Computed values

| crystal | symmetry | case | measured | method | remark | result |
|---|---|---|---|---|---|---|
| Ti2Au3 | Cmcm | on the lattice of Ti2Pd3 | - | DFT-r2SCAN | - | magnetic moment 0.3 μB/atom |
| Cd$_{2}$CuInS$_{4}$ | Cm | - | - | DFT-PBEsol | - | reflectance at 589 nm 25.10 %; refractive index at 589 nm 2.946; extinction coefficient at 589 nm 0.401; refractive index at 193 nm 2.188; extinction coefficient at 193 nm 1.800 |
| Cd$_{5}$Hg$_{2}$STe$_{6}$ | Cm | +2.4% biaxial strain in the (001) plane | - | evGW@r²SCAN | - | calculated band gap 0.8 eV |
| Ag$_{2}$CdS$_{2}$ | P2$_{1}$/c | - | - | DFT-PBEsol | doubtful: the gap is so narrow that the bands may be inverted | hole mass (harmonic mean over directions) 0.201 m_e |
| Ba2SrI6 | P-62m | +1.6% uniaxial strain along [11-20], other dimensions held | - | WC | - | calculated band gap 2.8 eV |
| C$_{4}$H$_{10}$N$_{4}$S$_{2}$ | P$\bar{1}$ | at 4 GPa | - | TASK | - | calculated band gap 4.1 eV |
| AgGe$_{2}$Zr | P4/nmm | - | - | DFT-PBEsol | - | elastic constant C33 174.1 GPa; elastic constant C44 74.30 GPa; Poisson's ratio (Hill average) 0.263; longitudinal speed of sound in a polycrystal 5.118 km/s; transverse speed of sound in a polycrystal 2.901 km/s; elastic Debye temperature 369.6 K |
| MnAg3Se4 | I-42m | spins alternating (110) planes | - | EV93 | - | magnetic moment 0.0 μB/atom |
| NbS$_{6}$Sn$_{2}$ | - | nanosheet | - | MACE-MPA-0 (machine-learned potential) | - | formation energy -0.5 eV/atom |
| CdCr$_{2}$O$_{8}$Sr | I$\bar{4}$m2 | - | - | SCAN+rVV10 | doubtful | electron effective mass 5.25 m_e |
| In2ScN3 | P3m1 | - | - | rSCAN | - | electron effective mass 0.17 m_e |
| C$_{10}$H$_{22}$MgN$_{4}$O$_{16}$P$_{4}$ | P$\bar{1}$ | at 8 GPa | C10H22MgN4O16P4 (P-1) at ambient pressure: volume 9.42 Å³/atom (294 K, diffraction) | PET-OMAD-S+D3(BJ) (machine-learned potential) | - | volume 7 Å³/atom |
| FeO$_{6}$Sb$_{2}$Sr | R3 | - | - | PBEsol+SOC | - | magnetic moment 0.4 μB/atom |
| BaGdGe$_{2}$ | Cmcm | - | - | PET-OMat-S (machine-learned potential) | - | lowest optical phonon at the zone centre (negative if imaginary) 59.19 cm⁻¹ |
| HfPt$_{6}$Y | Cmmm | Cmmm order | - | BEEF-vdW | - | density of states within about 0.4 eV of the Fermi level 0.483 states/eV per atom |
| Au$_{3}$Co$_{2}$Fe$_{2}$Pt$_{5}$ | Cm | - | - | DFT-PBEsol | - | density 17.29 g/cm³; mean distance to the nearest neighbour 2.627 Å; lattice constant a 7.703 Å; lattice constant b 7.732 Å; lattice constant c 6.105 Å; β of the conventional cell 108.4 ° |
| CaPbSr | Pnma | +1.2% shear strain between [010] and [001] | - | DFT-HSE06 | - | calculated band gap 0.7 eV |
| InPd$_{2}$Sr | Pmma | -1% biaxial strain in the (001) plane | - | DFT-r2SCAN | - | density of states within about 0.2 eV of the Fermi level 0.379 states/eV per atom; energy relative to the unstrained cell 1.889 meV/atom; mean in-plane stress, positive in tension -1.351 GPa |
| C$_{8}$H$_{6}$N$_{2}$O$_{2}$Se$_{4}$ | P$\bar{1}$ | at 1.5 GPa | - | PBEsol+D3 | doubtful | electron effective mass 0.46 m_e |
| NbTiZn$_{4}$ | F$\bar{4}$3m | - | - | OFR2 | - | density of states within about 0.2 eV of the Fermi level 1.080 states/eV per atom |
| paramontroseite vanadium dioxide | - | -2% uniaxial strain along [001] | - | DFT (LDA) | - | magnetic moment 0.3 μB/atom |
| FeHf$_{3}$Rh$_{2}$ | P4/mmm | - | - | PBEsol+SOC | doubtful | magnetic moment 0.1 μB/atom |
| CoFeSi | Pnma | at 7.5 GPa | - | CHGNet 0.3.0 (machine-learned potential) | - | volume 10 Å³/atom |
| Br$_{2}$CdCl$_{2}$K$_{2}$ | I4/mmm | - | - | vdW-DF-cx | doubtful | hole mass (harmonic mean over directions) 1.937 m_e |